crystal; space group; system; method; remark; result; measured
Li2Pd3Zn; #123; -; PBEsol; without LO-TO splitting; highest zone-center phonon frequency 450 cm-1; -
antiperovskite Mn3PtN; #221; -; PBEsol; not the ground state; volume 11.1 Å³/atom; volume = 12.53 Å³/atom (diffraction)
Mo2NbSb; #131; -; r2SCAN; -; phonon-limited resistivity at 300 K 18.9 μΩ cm; -
ScCoSi; #129; -; PET-OMat-S (machine-learned potential); without LO-TO splitting; highest zone-center phonon frequency 381 cm-1; -
ReSTe; #216; -; r2SCAN; -; computed band gap 0.25 eV; -
InTaO4; #216; -; HSE06+BSE; -; "binding energy of the lowest direct exciton 1.733 eV; energy of the lowest bright exciton 4.447 eV; refractive index at 589 nm with excitons 1.645"; -
V2Co3Ni; #65; 2.5 GPa; PBEsol; -; lowest optical phonon at the zone centre (negative if imaginary) 153.4 cm⁻¹; -
BeHgS2; R3m; -; r2SCAN; -; "density 5.768 g/cm³; mean distance to the nearest neighbour 2.202 Å; lattice constant a 3.755 Å; lattice constant c 19.36 Å; mean distance from the Be site to its 5 nearest neighbours 2.514 Å"; -